First-principles data

PBEsol gives rhombohedral WZnO3 (space group R-3c) (+1% axial strain in the [11-20] direction) a density of states within about 0.2 eV of the Fermi level of 0.406 states/eV per atom, an energy relative to the unstrained cell of 0.756 meV/atom and a uniaxial stress, positive in tension of 2.554 GPa.

SevenNet-0 (machine-learned potential) gives trigonal Hf3SnO8 (space group P3m1) a volume of 30 Å³/atom.

MACE-MPA-0 (machine-learned potential) gives rhombohedral In3Y3Sc2O12 (space group R3) a bulk modulus of 148 GPa.

PBE+D3(BJ) gives trigonal GaTlSeTe (space group P3m1) an energy of formation of -0.2 eV/atom.

GW (G₀W₀@PBE) predicts that tetragonal BAlN2 (space group P-4m2) has a calculated smallest direct gap of 4.507 eV.

rigid-ion Morse (force field) predicts that zinc blende MgO has a bulk modulus of 121 GPa. Experimentally, MgO (periclase, Fm-3m) has a bulk modulus of 160.3 GPa.

SevenNet-0 (machine-learned potential) gives cubic Ga2CoLi (space group Fm-3m) a bulk modulus of 105 GPa.

LDA predicts that orthorhombic In2TeS (space group Ima2) has an energy of formation of -0.4 eV/atom.

PBE+D3(BJ) predicts that tetragonal CdLiPO4 (space group I-4) (biaxially strained by +1.6% in the (110) plane) has a calculated band gap of 3.1 eV.

PBEsol predicts that orthorhombic NbLaO4 (space group Cmmm) (in the YNbO4 lattice) has a hole mass (harmonic mean over directions) of 1.183 m_e.

r2SCAN predicts that Zr5NbC3N3 (space group P3m1) has a calculated band gap of 0.0 eV.

rSCAN gives Ni2CuSn (space group Fm-3m) a volume of 13 Å³/atom. Measurements on it find a volume of 13.05 Å³/atom (diffraction).

LDA predicts that trigonal Nb2SrBa3O9 (space group P-3m1) has a hole mass (harmonic mean over directions) of 1.624 m_e.

PBEsol gives trigonal Ga4TeSe3 (space group P3m1) (-0.5% axial strain in the [0001] direction) a mean electron mass of 0.07 m_e.

PBE gives hexagonal Li3Sb a shear modulus (Hill average) of 24.07 GPa, a Young's modulus (Hill average) of 56.51 GPa, an elastic constant C11 of 73.73 GPa, an elastic constant C12 of 15.73 GPa and an elastic constant C13 of 2.10 GPa.

r2SCAN predicts that HfTiC2 (space group P4/mmm) has a density of states within about 0.2 eV of the Fermi level of 0.123 states/eV per atom.

r²SCAN+rVV10 gives Sn2Pt2S7Se (space group Cm) (+1.5% uniaxial strain along [100]) a mean electron mass of 0.54 m_e.

PBE predicts that scheelite-type NaO4I (P = 3 GPa) has a volume of 14 Å³/atom. When NaO4I (I41/a) at ambient pressure is measured, the volume is 14.18 Å³/atom (diffraction).

r2SCAN predicts that TiS (space group F-43m) has a calculated band gap of 0.0 eV.

rigid-ion Morse (force field) gives trigonal SnZr2Ba3O9 (space group P-3m1) a shear modulus (Hill average) of 98.56 GPa, a Young's modulus (Hill average) of 247.8 GPa, an elastic constant C11 of 296.4 GPa, an elastic constant C12 of 101.5 GPa, an elastic constant C13 of 111.7 GPa and an elastic constant C33 of 286.7 GPa.

PBE gives rhombohedral Al2CoFeAs2 (space group R-3m) an energy of formation of -0.3 eV/atom.

PBEsol predicts that Sc4In3N7 (space group R-3m) (R-3m order with 14% unlike pairs) has a calculated smallest direct gap of 0.910 eV.

PET-MAD-S 1.6 (machine-learned potential) predicts that orthorhombic InGaN2 (space group Pmc21) (Pm ordering, 67% unlike pairs) has a volume of 13 Å³/atom.

LDA gives Cd2Hg6S5Se3 (space group P3m1) (remark: doubtful: it includes the strain energy of another functional's geometry) an energy of formation of -0.3 eV/atom.